Computed values

We ran PBE+D3(BJ) on ZnCl₂ (zinc chloride) (R-3m) (remark: without LO-TO splitting) and found that its highest phonon wavenumber at q = 0 (without LO–TO splitting) is 253 cm^-1.
We ran PBE on ordered Sc₀.₅In₀.₅N (P-3m1) (uniaxial strain ∥ [0001]: +2.4%, transverse dimensions constant) (remark: without LO-TO splitting) and found that its highest phonon wavenumber at q = 0 (without LO–TO splitting) is 591 cm^-1.
When ordered Ga₀.₅Al₀.₅P (P3m1) is calculated with PBEsol (remark: without LO-TO splitting), the highest phonon wavenumber at q = 0 (without LO–TO splitting) is 436 cm^-1.
We ran PBEsol on Ag₂Na₂SeTe (P4mm) (remark: without LO-TO splitting) and found that its highest phonon wavenumber at q = 0 (without LO–TO splitting) is 166 cm^-1.
When ordered Hf₀.₅Ti₀.₅N (P-6m2) is calculated with PBEsol (remark: without LO-TO splitting), the highest phonon wavenumber at q = 0 (without LO–TO splitting) is 691 cm^-1.
We ran PBE on ScAlN2 (R-3m) (remark: without LO-TO splitting) and found that its highest phonon wavenumber at q = 0 (without LO–TO splitting) is 668 cm^-1.
When beta-indium monoselenide ((0001) plane strained biaxially by +1.6%) is calculated with r²SCAN+D4 (remark: without LO-TO splitting), the highest phonon wavenumber at q = 0 (without LO–TO splitting) is 221 cm^-1. When unstrained InSe (P63/mmc) is measured, the highest zone-centre phonon is 227 cm⁻¹ (micro-Raman at room temperature).
We ran PBE+D3(BJ) on 1T-HfSe2 (P-3m1) (-0.5% biaxial strain in the (0001) plane) (remark: without LO-TO splitting) and found that its highest phonon wavenumber at q = 0 (without LO–TO splitting) is 223 cm^-1.
We ran SevenNet-0 (machine-learned potential) on Ge₃Sc₂Se₃Te₃ (C2/m) (remark: without LO-TO splitting) and found that its highest phonon wavenumber at q = 0 (without LO–TO splitting) is 191 cm^-1.
When BaMnPb2 (I4/mmm) is calculated with MACE-MPA-0 (machine-learned potential) (remark: without LO-TO splitting), the highest phonon wavenumber at q = 0 (without LO–TO splitting) is 145 cm^-1.
When tetragonal hafnia (at a pressure of 10 GPa) is calculated with PBE (remark: without LO-TO splitting), the highest phonon wavenumber at q = 0 (without LO–TO splitting) is 686 cm^-1. As measured, HfO2 (P21/c) at ambient pressure has a highest zone-centre phonon of 773 cm⁻¹ (Raman scattering).
We ran PET-MAD-S 1.6 (machine-learned potential) on In (indium) (I4₁/amd) (remark: without LO-TO splitting) and found that its highest phonon wavenumber at q = 0 (without LO–TO splitting) is 123 cm^-1.
We ran r2SCAN on ThB₆ (thorium hexaboride) (Pm-3m) ((001) plane strained biaxially by -0.8%) (remark: without LO-TO splitting) and found that its highest phonon wavenumber at q = 0 (without LO–TO splitting) is 1353 cm^-1.
We ran PBEsol on α-PbO2 (Pbcn) (-1% biaxial strain in the (100) plane) (remark: without LO-TO splitting) and found that its highest phonon wavenumber at q = 0 (without LO–TO splitting) is 601 cm^-1. In experiments on unstrained PbO2 (P42/mnm), the highest zone-centre phonon is 653 cm⁻¹ (Raman).
We ran PBEsol on BiCr₂ (I4/mmm) (remark: doubtful; without LO-TO splitting) and found that its highest phonon wavenumber at q = 0 (without LO–TO splitting) is 300 cm^-1.
When α-GeTe (R3m) (-2% biaxial strain in the (0001) plane) is calculated with PBE (remark: without LO-TO splitting), the highest phonon wavenumber at q = 0 (without LO–TO splitting) is 156 cm^-1. In experiments on unstrained GeTe (rhombohedral, R3m), the highest zone-centre phonon is 122 cm⁻¹ (A1 mode, Raman).